DFT results

[SevenNet-l3i5 (machine-learned potential)] SnGeSiO6 (P2): volume = 17.6 Å³/atom
[PET-OMAD-S (machine-learned potential)] TiCdAs2 (R3m): volume = 24.1 Å³/atom
[DFT (LDA)] ordered MoSe0.5Te1.5 (P3m1), under uniaxial strain of -3% in the [0001] direction: volume = 22.0 Å³/atom
[DFT (LDA)] Ga2Pd2Sm (I4/mmm), under biaxial strain of -1% in the (110) plane: volume = 17.7 Å³/atom; vs measured: unstrained Ga2Pd2Sm (I4/mmm): volume = 18.52 Å³/atom (298 K, diffraction)